Computed values

| Formula | Symmetry | System | Theory | Remark | Calculated band gap [eV] | experimental value |
|---|---|---|---|---|---|---|
| trigonal AlInBN$_{3}$ | P3m1 | - | HSEsol | - | 2.22 | - |
| MgGeSn4O6 | P4mm | at 4.5 GPa | HSE06@PBE | - | 0.52 | - |
| monoclinic AgH$_{4}$AsO$_{4}$ | P2/m | - | PBE+D3(BJ) | - | 0.98 | - |
| double perovskite AgRb$_{2}$SbCl$_{6}$ | - | - | rSCAN | - | 1.58 | - |
| beta-lithium phosphate | - | - | GGA-PBEsol | - | 5.95 | Li3PO4 (γ, Pnma): band gap = 8.0 eV (single crystal) |
| NaCl-type barium telluride | - | - | HSEsol | - | 2.12 | - |
| InGaN2 | P3m1 | - | DFT-LDA | - | 0.37 | In0.5Ga0.5N (alloy, wurtzite, P63mc): band gap = 1.75 eV (film, 295 K, optical absorption) |
| orthorhombic Al$_{2}$ScN$_{3}$ | Cmc2$_{1}$ | - | GGA-PBE | - | 2.94 | - |
| alpha-Sn | Fd-3m | -0.75% biaxial strain in the (001) plane | WC | - | 0.00 | unstrained Sn (α, Fd-3m): band gap = 0.0 eV (0 K) |
| Janus SnSSe | - | external pressure of 1.5 GPa | GW (G0W0 from LDA) | - | 1.08 | SnSSe (alloy, P-3m1): band gap = 1.59 eV (nanostructure, diffuse reflectance) |
| tetragonal SnAg$_{2}$Cl$_{6}$ | P4/mnc | - | PBE0 | - | 3.35 | - |
| PrHg2 | P6/mmm | +2.4% shear strain between [1-100] and [0001] | GGA-PBE | not the ground state | 0.00 | - |
| cubic MoCaSr$_{2}$O$_{6}$ | Fm-3m | external pressure of 4 GPa | GGA-PBEsol | - | 2.10 | MoCaSr2O6 (P21/c) at ambient pressure: band gap = 2.7 eV (powder, diffuse reflectance) |
| rhombohedral CuSr$_{2}$O$_{2}$Br | R-3m | - | r2SCANh | - | 3.83 | - |
| α-germanium telluride | R3m | +2% equibiaxial strain in (0001), other strain components zero | HSE03 | - | 0.72 | unstrained GeTe (distorted rock salt, R3m): band gap = 0.6 eV |
| tetragonal Nb$_{2}$MgLi$_{2}$O$_{7}$ | I4/mmm | - | HSE06@PBE | - | 3.44 | - |
| monoclinic AlGa$_{4}$InP$_{6}$ | Cm | (100)-plane biaxial strain: +1% | HSE06@PBE | - | 2.05 | - |
| 15R-SiC | R3m | +1% biaxial strain in the (0001) plane, other dimensions held | GFN1-xTB (tight binding) | - | 2.32 | unstrained SiC (15R, R3m): band gap = 3.0 eV (indirect) |
| hexagonal MoNbS$_{4}$ | P-6m2 | (0001)-plane biaxial strain: +2% | WC | - | 0.00 | - |
| rutile hafnium oxide | P4$_{2}$/mnm | - | r²SCAN | - | 4.41 | HfO2 (phase not stated): band gap = 6.0 eV |
| trigonal MoNbN$_{2}$ | P-3m1 | (0001)-plane biaxial strain: -1% | r2SCAN+rVV10 | - | 0.00 | - |
| wurtzite GaN | P63mc | - | r2SCAN0 | - | 4.22 | band gap = 3.4 eV (bulk) |
| orthorhombic AlAgSeS | I2$_{1}$2$_{1}$2$_{1}$ | (001)-plane biaxial strain: -3% | PBEsol+D3 | - | 1.78 | - |
| monoclinic Bi$_{2}$PtIn$_{2}$ | C2/c | (001)-plane biaxial strain: +3.6% | GGA-PBEsol | - | 0.00 | - |
| In4S3Se3 | P2/m | - | DFT-LDA | - | 0.00 | - |
| trigonal MoWSe$_{3}$Te | P3m1 | - | DFT-LDA | - | 0.63 | - |
| monoclinic ZrCu$_{2}$CaS$_{4}$ | Pc | - | GGA-PBEsol | - | 0.81 | - |
| cubic SnFeLa$_{2}$S$_{6}$ | Fm-3m | - | HSEsol | - | 0.00 | - |
| cubic LiCu$_{2}$Lu | Fm-3m | - | GGA-PBEsol | - | 0.00 | - |
| Ru4GeSi3 | R3 | - | PBEsol0 | doubtful: the step to a band edge, which was taken from another method's bands, may not hold here | 1.28 | - |
| trigonal lithium aluminum disulfide | P3m1 | (0001)-plane biaxial strain: -3% | HSE | - | 2.86 | - |
| hexagonal Co$_{2}$Fe | P-6m2 | (0001)-plane biaxial strain: +2.4% | GGA-PBEsol | - | 0.00 | - |